First-principles data

Task: estimate the HSE06+D3 result for hcp dysprosium (space group P6_3/mmc).
Answer: volume 30 Å3/atom
When it is measured, the volume is 31.53 Å³/atom (49 K, diffraction).

Task: estimate the r²SCAN result for Ca6ON2F3 (space group C2/m).
Answer: volume 16 Å3/atom

Q: What does r²SCAN give for KTeF6 (space group R-3m)?
A: The volume is 16 Å3/atom.

Q: What does r²SCAN give for Ba7Al10 (space group R-3m)?
A: The volume is 31 Å3/atom.

Task: estimate the r²SCAN result for GdNb2O6 (space group P-1).
Answer: volume 14 Å3/atom

Q: What does r²SCAN give for La3AuC (space group C2/m)?
A: The volume is 27 Å3/atom.

Task: estimate the r²SCAN+rVV10 result for Cs4U3S10 (space group Cmcm).
Answer: volume 30 Å3/atom

Task: estimate the r²SCAN+rVV10 result for (O2)RhF6 (space group P-1).
Answer: volume 13 Å3/atom
When (O2)RhF6 (P-1) is measured, the volume is 12.90 Å³/atom (diffraction).

Task: estimate the r²SCAN result for Sr5Ga2N4 (space group Cmce).
Answer: volume 21 Å3/atom

Q: What does r²SCAN+rVV10 give for Rb8I4Br3 (space group C2/m)?
A: The volume is 48 Å3/atom.

Q: What does r²SCAN give for LaY2MgC (space group P4/mmm)?
A: The volume is 27 Å3/atom.

Task: estimate the r²SCANh result for spinel ZnFe2O4 (space group Fd-3m).
Answer: volume 11 Å3/atom
Measurements on it find a volume of 10.74 Å³/atom (diffraction).

Task: estimate the r²SCAN result for Rb2BiF6 (space group P2_1/c).
Answer: volume 20 Å3/atom

Q: What does r²SCAN+U give for MgCoMn3O8 (space group Cm)?
A: The volume is 11 Å3/atom.

Q: What does r²SCAN+rVV10 give for Rb8Br4Cl3 (space group C2/m)?
A: The volume is 41 Å3/atom.

Q: What does r²SCAN+rVV10 give for Ba6TeS4 (space group Cmcm)?
A: The volume is 36 Å3/atom.